DFT results

Task: estimate the DFT-LDA result for a two-dimensional crystal of Sn₄Se₃Te.
Answer: conduction band minimum below the vacuum level 3.69 eV

Q: What does PET-MAD-S 1.6 (machine-learned potential) give for In₃AlGaPAs₄ in C2 (-4.5% (100) biaxial strain)?
A: The energy relative to the unstrained structure is 30.21 meV atom⁻¹ and the mean in-plane stress (negative in compression) is -4.481 GPa.

Task: estimate the r²SCAN result for Fe6InSb in P4/mmm.
Answer: near-Fermi-level density of states (DOS, window half-width ≈ 0.2 eV) 0.410 states/eV per atom, spin polarization near EF -18.57 % and maximum local spin moment 2.827 μ_B

Q: What does GGA-PBEsol give for FeSi-type chromium monogermanide?
A: The cell parameter a is 4.700 angstrom, the ρ_calc is 7.971 g/cc, the average nearest-neighbour interatomic distance is 2.379 angstrom, the d_min(Ge–first shell) is 2.379 angstrom and the longest center-to-vertex distance in the Ge coordination polyhedron is 2.905 angstrom.
Experiment gives it a = 4.789 Å (FeSi type (B20)).

Task: estimate the GW (G₀W₀@r2SCAN) result for rubidium germanium chloride (RbGeCl₃) in R-3.
Answer: calculated minimum direct energy gap 6.902 eV
As measured, RbGeCl3 (P21/m) has an optical gap of 3.9 eV (powder, UV-visible absorption edge).

Q: What does r²SCAN give for Cu₂CoAl₃ in P4/mmm (remark: doubtful: it includes the strain energy of another functional's geometry)?
A: The ΔHf is -0.35 eV atom⁻¹.

Q: What does PET-OMat-S (machine-learned potential) give for Fe3Cu in P4/mmm (on the lattice of Fe3Ir)?
A: The C11 is 199.0 GPa, the C12 is 27.87 GPa, the C13 is 104.8 GPa, the C33 is 114.6 GPa and the C44 is 74.44 GPa.

Q: What does DD-r2SCANH give for hexagonal LiO in P63/mmc (+1.5% uniaxial strain along [1-100], other dimensions held)?
A: The photon energy at which the absorption coefficient reaches 10 μm⁻¹ is 7.461 eV, the reflectance at 589 nm is 4.880 %, the n at 589 nm is 1.567, the extinction coefficient at 589 nm is 0.000, the n at 193 nm is 1.743 and the extinction coefficient at 193 nm is 0.001.